crystal & space group & system & theory & result & measured \\
\hline
kawazulite (Bi2Te2Se) & - & - & HSE06+D3(BJ) & computed widest band gap in the vicinity of the Fermi level 0.799 eV; computed HOMO-LUMO energy gap ΔEHL 0.799 eV & band gap = 0.3 eV (kawazulite, rhombohedral tetradymite-type, single crystal, 295 K, infrared reflectance with Kramers-Kronig analysis) \\
YSb4Te7 & P-3m1 & Bi substituting for Sb (3-fold site), 1 in 12 & HSE06+D3(BJ) & DOS near EF (about ±0.4 eV) 0.371 states/eV per atom & - \\